Computed values

crystal & symmetry & system & theory & remark & result & experiment \\
\hline
Ir4NiAu & P4/mmm & - & hybrid DFT (HSE06) & - & lowest optical phonon at the zone centre (negative if imaginary) 59.25 cm⁻¹ & - \\
y-Y2Si2O7 & - & - & SOGGA11 & - & mean electronic relative permittivity 3.120; long-wavelength refractive index (mean over directions) 1.766 & Y2Si2O7 (phase not stated): refractive index = 1.731 (at 589 nm, least principal value) \\
SrCdSn2O6 & R3 & - & PBEsol+D3(BJ) & - & hole mass (harmonic mean over directions) 2.123 m_e & - \\
In2Al4AsP3Sb2 & C2 & - & DFT (r2SCAN) & - & electron effective mass 0.16 m_e & - \\
CsLaHgBr6 & P312 & at p = 1 GPa & WC & - & calculated smallest direct gap 2.109 eV & - \\
SrGa4O7 & C2/c & -0.8% axial strain in the [001] direction & hybrid DFT (HSE06) & - & volume 14.3 Å³/atom & unstrained SrGa4O7 (C2/c): volume = 14.11 Å³/atom (diffraction) \\
In3TiRh4 & P4/mmm & - & BEEF-vdW & - & volume 16.7 Å³/atom & - \\
Ti3Ni3GeSi2 & P-62m & - & PET-OMat-S (machine-learned potential) & - & elastic constant C44 111.0 GPa; Poisson's ratio (Hill average) 0.286; longitudinal speed of sound in a polycrystal 6.584 km/s; transverse speed of sound in a polycrystal 3.604 km/s; elastic Debye temperature 502.7 K & - \\
Ba4Au2AsP & P2/m & - & DFT (r2SCAN) & doubtful & hole mass (harmonic mean over directions) 1.059 m_e & - \\
PNO2F6 & Cmmm & at p = 0.5 GPa & DFT-LDA & - & calculated band gap 2.96 eV & - \\
tetragonal perovskite SrRuO3 & I4/mcm & +1% axial strain in the [001] direction & MACE-MPA-0 (machine-learned potential) & - & volume 12.6 Å³/atom & unstrained SrRuO3 (Pnma): volume = 12.08 Å³/atom (diffraction) \\
VRh4 & I4/m & - & PET-OMat-S (machine-learned potential) & - & shear modulus (Hill average) 124.3 GPa; Young's modulus (Hill average) 318.2 GPa; elastic constant C11 389.1 GPa; elastic constant C12 147.9 GPa; elastic constant C13 191.7 GPa; elastic constant C33 334.6 GPa & - \\
MnPd2Pb & Fm-3m & - & r²SCAN+rVV10 & - & density of states within about 0.2 eV of the Fermi level 0.422 states/eV per atom; mean Fermi velocity 7.552 10⁵ m/s; spin polarisation near the Fermi level -0.37 %; largest spin moment on one atom 4.346 μB & - \\
MoIr & P4/mmm & - & hybrid DFT (HSE06) & - & lowest optical phonon at the zone centre (negative if imaginary) 141.4 cm⁻¹ & - \\
PbGe2Te3 & Cm & -2% (001) biaxial strain & DD-r²SCANH & - & calculated smallest direct gap 1.123 eV & - \\
Y2ScAg & P4mm & on the lattice of Y2ScZn & r²SCAN+SOC & - & density of states within about 0.2 eV of the Fermi level 1.468 states/eV per atom; mean Fermi velocity 2.295 10⁵ m/s & - \\